Cs2NiO3 (space group Cmcm) was studied in HSE06, where its ΔEf equals -1.04 eV/atom.
GaCrMoTe4 (space group C2/m) was studied in r2SCAN+rVV10, where its ΔEf equals -0.26 eV/atom.
Within r2SCAN+rVV10, Ba2Bi2OSe4 (space group P2_1/m) is found to have a ΔEf of -1.51 eV/atom.
ZnGaAlAs2S (space group P3m1) was studied in r2SCAN, where its ΔEf equals -0.66 eV/atom.
Sc2Ag3Ge3 (space group Amm2) was studied in r2SCAN, where its ΔEf equals -0.23 eV/atom.
Ni2CuSi2 (space group P2_1/m) was studied in r2SCAN, where its ΔEf equals -0.32 eV/atom.
Co3NiCu6 (space group R3m) was studied in r2SCAN, where its ΔEf equals 0.04 eV/atom.
LiMgCdInTe4 (space group I-4) was studied in HSE06, where its ΔEf equals -0.79 eV/atom.
Mn3FeGe3 (space group Pm) was studied in r2SCAN, where its ΔEf equals -0.10 eV/atom.
Mg2SnF6 (space group P-31m) was studied in r2SCAN, where its ΔEf equals -3.29 eV/atom.
Experimentally, WO2 (P21/c) has a formation enthalpy of -589.9 kJ/mol. monoclinic tungsten(IV) oxide was studied in r2SCAN+U, where its ΔEf equals -1.95 eV/atom.
Sc4CS3 (space group I4/mmm) was studied in r2SCAN, where its ΔEf equals -1.79 eV/atom.